First-principles data

1. tetragonal TaRu, uniaxial [001] strain of +0.75%: DFT (r2SCAN) volume 15.8 Å³ per atom; vs experiment: unstrained TaRu (P4/mmm): volume = 15.96 Å³/atom (diffraction)
2. Ta3W2Mo3 (Pmmm, orthorhombic), (001) plane strained biaxially by -1%: EAM (force field) volume 16.3 Å³ per atom
3. MnRu3Co2 (Amm2, orthorhombic): DFT-PBEsol volume 11.8 Å³ per atom
4. FeCo7 (Fm-3m, cubic), (001) plane strained biaxially by -1%: MEAM (force field) volume 11.1 Å³ per atom